DFT results

Ta2Si (ditantalum silicide) (space group I4/mcm) | PET-OMAD-S (machine-learned potential) | lowest optical phonon at the zone centre (negative if imaginary): 97.11 cm⁻¹
Cs2VMnF6 (space group Fm-3m) | SevenNet-0 (machine-learned potential) | longitudinal speed of sound in a polycrystal: 4.327 km/s | transverse speed of sound in a polycrystal: 2.322 km/s | elastic Debye temperature: 301.7 K
CrSn4 (space group Im-3m), on the lattice of CrAl4 | DFT (r2SCAN) | theoretical band gap: 0.00 eV
Hf3SSe2Te3 (space group P3m1), -1.5% biaxial strain in the (0001) plane | rVV10 | lowest optical phonon at the zone centre (negative if imaginary): 17.84 cm⁻¹
La2AuCu (space group Fm-3m) | MACE-MPA-0 (machine-learned potential) (remark: without LO-TO splitting) | highest zone-center phonon: 87 cm-1
SnLi2K2Te4 (space group Fmm2), +3.6% biaxial strain in the (001) plane, other dimensions held | DFT (r2SCAN) (remark: without LO-TO splitting) | highest zone-center phonon: 327 cm-1
Mg2AsP7 (space group P1), -1% biaxial strain in the (001) plane | DFT (r2SCAN) | energy relative to the unstrained cell: 1.525 meV/atom | mean in-plane stress, positive in tension: -1.224 GPa
Ga2MnBaGe (space group P4/mmm), +2.4% biaxial strain in the (100) plane | AM05 | density of states within about 0.2 eV of the Fermi level: 0.444 states/eV per atom | energy relative to the unstrained cell: 15.33 meV/atom | mean in-plane stress, positive in tension: 4.767 GPa
ZnAg2Cl4 (space group I-42m) | DFT (PBEsol) | static dielectric constant: 6.7
Sn7Ge9 (space group P3m1) | PET-OMAD-S (machine-learned potential) (remark: without LO-TO splitting) | highest zone-center phonon: 244 cm-1
SrB2PtO6 (space group R-3) | hybrid DFT (HSE06) | theoretical smallest direct gap: 4.227 eV
VAu3Te4 (space group P-43m) | AK13 | theoretical band gap: 0.76 eV
SrAuNaSe2 (space group P2/c) | DFT (r2SCAN) | formation energy: -1.37 eV/atom
AuKCsP (space group Ama2) | BEEF-vdW | volume: 34.1 Å³/atom
Rb2SCl6 (space group Fm-3m), -0.5% uniaxial strain along [111] | B1WC | theoretical smallest direct gap: 3.250 eV
Al4Li3Sr2Si (space group P-4m2) | DFT (PBEsol) | resistivity at 300 K: 40.3 μΩ cm
Sn2CdPb2S5 (space group R-3m) | r2SCAN+rVV10 | volume: 24.1 Å³/atom
FeBa2H6 (space group Fm-3m) | MS-B86bl | formation energy: -0.48 eV/atom
RhV (space group Cmmm) | DFT (r2SCAN) | volume: 13.4 Å³/atom [experiment: RhV (P4/mmm): volume = 13.58 Å³/atom (diffraction)]
Zr3HfCN2 (space group Imm2) | AM05 | theoretical band gap: 0.00 eV
zinc-blende CdSe (space group F-43m), +3% biaxial strain in the (111) plane | DFT (LDA) | energy relative to the unstrained cell: 13.51 meV/atom | mean in-plane stress, positive in tension: 2.716 GPa
SnAgZr (space group I4mm) | HISS | volume: 20.9 Å³/atom
CsLiZnO2 (space group I-4m2) | DFT (PBEsol) | static dielectric constant: 15.0
HfGeO4 (space group Cmmm), +3% biaxial strain in the (001) plane, other dimensions held | DFT (r2SCAN) | energy relative to the unstrained cell: 27.97 meV/atom | mean in-plane stress, positive in tension: 13.10 GPa